With HSE, we obtain for Ag2 Ba1 S1 Si1 Te3 [No. 8] a calculated minimum direct band gap of 1.581 eV.
With PBEsol+DMFT, we obtain for Na1 Rh1 S2 [No. 164] (-1% uniaxial strain along [11-20]) a largest long-lived d-shell local moment in the paramagnetic state of 0.019 μB and a largest instantaneous d-shell moment m_inst of 1.158 μB.
Calculations on Al2 Cu1 Li1 Se4 [No. 121] with r²SCAN (remark: doubtful) yield a directionally averaged hole effective mass (harmonic mean) of 0.780 m_e.
In experiments on unstrained Cu1 O3 Sr2 (Immm), the volume is 14.54 Å³/atom (diffraction). Calculations on Cu1 O3 Sr2 [No. 71] (-2% uniaxial strain along [001]) with r2SCAN+rVV10 yield a volume of 14 A^3/atom.
Calculations on monoclinic Ag2CO3 (at 2.5 GPa) with MACE-MPA-0 (machine-learned potential) (remark: without LO-TO splitting) yield a highest optical phonon frequency at Γ of 1441 cm^-1.
Calculations on ordered AlP0.5As0.5 [No. 26] (+1.5% uniaxial strain along [100]) with GGA-PBEsol yield a lowest optical-branch frequency at the BZ center (negative for an imaginary mode) of 71.49 cm^-1, a lattice thermal conductivity (κxx + κyy + κzz)/3 at 300 K of 37.35 W m-1 K-1 and an isotropic average of the lattice thermal conductivity tensor at 300 K in the absence of isotopic disorder of 37.35 W m-1 K-1.
In experiments on ZrN (Fm-3m), the plasma energy is 8.07 eV (at room temperature, by spectroscopic ellipsometry, on an epitaxial film), the plasma energy is 7.35 eV (film, 295 K, Drude-Lorentz fit to published optical spectra) and the plasma energy is 7.66 eV (film, 295 K, Drude-Lorentz fit to published optical spectra). Calculations on cubic ZrN (+3% uniaxial strain along [111], other dimensions held) with r²SCAN yield a density of electronic states g(E) within roughly 0.2 eV on either side of the Fermi level of 0.334 states/eV per atom, a mean Fermi speed of 9.924 10⁵ m/s, an orientationally averaged unscreened plasma frequency of 8.538 eV, an ab-plane unscreened plasma frequency of 8.553 eV, a Drude ħω_p (c-axis component) of 8.509 eV and a directionally averaged resistivity–mean free path product of 7.056 10⁻¹⁶ Ω m².
Calculations on InTaO4 [Cmmm] (+4.5% shear strain between [010] and [100]) with PET-OMat-S (machine-learned potential) yield an energy relative to the unstrained structure of 2.463 meV atom⁻¹ and a σ_shear of 1.399 GPa.
Calculations on Ag2 Cd1 S3 Se1 Sn1 [No. 8] with vdW-DF3-opt1 yield a formation energy of -0.4 eV per atom.
Calculations on Al4 As1 In1 Sb4 [No. 160] with AM05 (remark: doubtful: it includes the strain energy of another functional's geometry) yield a formation energy of -0.1 eV per atom.
When unstrained Cu2CdSnS4 (tetragonal, I-42m) is measured, the band gap is 1.4 eV. With mBJ, we obtain for stannite Cu2CdSnS4 (+3.6% uniaxial strain along [100], other dimensions held) a calculated band gap Eg of 0.4 eV.
Calculations on Hf1 In2 O6 Zn1 [No. 146] with r²SCAN yield a D_calc of 7.772 g/cm³, a ⟨dNN⟩ of 2.049 angstrom, a unit-cell parameter a of 5.403 angstrom, a lattice parameter c of 14.44 angstrom and an average distance from the Hf site to its 6 nearest neighbors of 2.102 angstrom.
Calculations on KBiF4 [I41/amd] with GGA-PBEsol yield a directionally averaged hole effective mass (harmonic mean) of 3.404 m_e, a modulus of rigidity (Hill average) of 25.22 GPa, a Young's modulus (Voigt–Reuss–Hill average) of 66.87 GPa, an elastic modulus C11 of 89.88 GPa and an elastic modulus C12 of 45.49 GPa.
Calculations on As1 Au1 La1 [No. 156] with HSE yield a density of electronic states g(E) within roughly 0.2 eV on either side of the Fermi level of 0.502 states/eV per atom and a mean Fermi speed of 4.774 10⁵ m/s.
With r2SCAN+rVV10, we obtain for Mg7 S3 Te4 [No. 44] (remark: doubtful: it includes the strain energy of another functional's geometry) a formation energy of -1.3 eV per atom.
With GGA-PBEsol, we obtain for Br1 Cs1 O6 Ti1 [No. 149] (remark: doubtful) an average electronic part of the relative permittivity of 4.183 and an isotropically averaged refractive index n(λ → ∞) of 2.045.